r²SCAN gives a NiRh4Si2(10-11) slab (R-3m, no. 166) (film thickness 10.3 Å) a mean distance to the nearest neighbour of 2.395 Å, a distance between the film's outermost nuclei of 9.357 Å and a shortest distance between two atoms of 2.348 Å.

LDA gives MnGa3 (P42/mnm) a density of states within about 0.4 eV of the Fermi level of 0.511 states/eV per atom, a spin polarisation near the Fermi level of 12.92 % and a largest spin moment on one atom of 0.638 μB.

TASK gives a two-dimensional structure of bismuth diselenide (C2/m, no. 12) (2-layer stack) a calculated smallest direct gap of 2.103 eV.

GGA-PBEsol gives Ga2LuNi2Sc3 (I4mm, no. 107) a formation energy of -0.56 eV per atom.

HSE12s predicts that Hg substituting for Al in MgZnGaAl2 (I4mm) (1 in 10) has a density of states within about 0.4 eV of the Fermi level of 0.213 states/eV per atom.

SCAN0 gives PtSSe7Sn3 (P1, no. 1) (remark: doubtful) a calculated widest gap near the Fermi level of 1.538 eV and a calculated gap between filled and empty levels of 1.538 eV.

r²SCAN gives WPt2Ni2 (C2/m) a density of states within about 0.4 eV of the Fermi level of 0.845 states/eV per atom.

TM predicts that Ag2GeMgO4 (I-4, no. 82) (remark: doubtful: the gap is so narrow that the bands may be inverted) has a mean electron effective mass of 0.24 electron masses.

PET-OMAD-S+D3(BJ) (machine-learned potential) gives a neutral N monovacancy (site 1 of 3) in AsIn4N3 (P3m1, no. 156) (supercell size: 32 atoms, reference: pure elements) a formation energy of 1.47 eV.

r2SCAN+rVV10 gives a substitutional Cd impurity at the Ni site in γ-nickel orthosilicate (substitution level 1/8) a calculated widest gap near the Fermi level of 2.327 eV and a calculated gap between filled and empty levels of 2.327 eV.

MACE-MPA-0 (machine-learned potential) predicts that a double perovskite strontium cobalt tungstate(100) slab (I4/m, no. 87) (film thickness 11.0 Å) (remark: not the ground state) has a surface energy of 1.01 J/m².

vdW-DF2 gives the (110) surface of CaLa2Pt2PdSn3 (Amm2) (7.9 Å film) (remark: doubtful: it includes the strain energy of another functional's geometry) a surface energy of 0.92 J/m².

r²SCAN gives neutral interstitial Mo in Mo3Se6TaTe2 (P1, no. 1) (supercell size: 24 atoms, reference: pure elements) (remark: doubtful: it includes the strain energy of another functional's geometry) a formation energy of 1.61 eV.

TM predicts that a two-dimensional structure of S6TaZr2 (C2/m, no. 12) (2-layer stack) has a density of states within about 0.2 eV of the Fermi level of 0.350 states/eV per atom.

GGA-PBEsol gives a substitutional Al impurity at the Si site in Ba3Ga2Si2 (C2/m, no. 12) (substitution level 1/10) (remark: doubtful: it relaxed to a cell whose proportions differ from the given one's by over 8%) a substitution energy of 0.82 eV.

r²SCAN predicts that an Ag8Cr(001) slab (I4/mmm, no. 139) (film thickness 4.1 Å) has a surface energy of 1.07 J/m².

r²SCAN predicts that an AgCu3(001) slab (Imma, no. 74) (film thickness 14.8 Å) has a work function of 4.48 eV.

SOGGA gives V substituting for Mo in TaWMoP3 (P-6m2) (1 in 6) a density of states within about 0.4 eV of the Fermi level of 0.428 states/eV per atom.

r²SCAN gives an AgNiPt2(11-20) slab (R-3m, no. 166) (film thickness 8.2 Å) a density of states within about 0.2 eV of the Fermi level of 0.679 states/eV per atom, a spin polarisation near the Fermi level of -53.73 % and a largest spin moment on one atom of 1.212 μB.

LDA gives a substitutional Nb impurity at the Bi site (next to 3 S) in Bi3STe2 (P-3m1, no. 164) (substitution level 1/18) (remark: doubtful: the moment doesn't fit the electron count, so bands are partly filled on this k-mesh) a net spin moment of the cell of 1.784 μB and a largest spin moment on one atom of 0.798 μB.

vdW-DF-cx predicts that a Cu2OTi3(001) slab (P4132, no. 213) (film thickness 8.3 Å) has a density of states within about 0.2 eV of the Fermi level of 1.003 states/eV per atom.

optB86b-vdW gives Bi substituting for V in Sr3V2O8 (R-3m) (1 in 4) a calculated widest gap near the Fermi level of 2.034 eV and a calculated gap between filled and empty levels of 2.034 eV. As measured, undoped Sr3V2O8 (R-3m) has a band gap of 3.45 eV (powder, 295 K, UV-visible diffuse reflectance).

HSEsol+SOC gives Al6Ba2CuPd (R-3m, no. 166) a density of states within about 0.4 eV of the Fermi level of 0.235 states/eV per atom.

LDA predicts that a substitutional Au impurity at the Ir site in AlCa2GaIr2 (C2/c, no. 15) (substitution level 1/8) (remark: doubtful: it includes the strain energy of another functional's geometry) has a substitution energy of -0.23 eV.

GGA-PBEsol gives a (11-20) film of ScInAl (about 14 Å thick) a calculated band gap of 0.00 eV.

GGA-PBEsol gives a neutral Au monovacancy in AuSr2 (I4/mcm, no. 140) (supercell size: 24 atoms) a density of states within about 0.4 eV of the Fermi level of 0.817 states/eV per atom.

GGA-PBEsol gives an Au2Ni(110) slab (I4/mmm, no. 139) (film thickness 10.0 Å) a density of states within about 0.2 eV of the Fermi level of 1.294 states/eV per atom.

r²SCAN gives a substitutional Hg impurity at the Zn site (site 1 of 2) in MgO2Zn (Pmma, no. 51) (substitution level 1/8) a substitution energy of 3.89 eV.

GGA-PBEsol gives a slab cut parallel to the (11-20) plane of Hf2N3Y (~10 Å thick, indexed on the ordered crystal's axes, outermost Y replaced by Er) (remark: doubtful) a spin polarisation near the Fermi level of -41.28 %.

sX-LDA predicts that BaSn5Te6 (C2/m, no. 12) has a calculated band gap of 0.67 eV.

r2SCAN+rVV10 gives a substitutional Cd impurity at the Cu site in BaBiCuSe3 (P-1, no. 2) (substitution level 1/6) (remark: doubtful: it includes the strain energy of another functional's geometry) a substitution energy of 0.46 eV.

GGA-PBEsol gives Ag4CaP2 (P42/mnm, no. 136) a density of states within about 0.4 eV of the Fermi level of 0.163 states/eV per atom.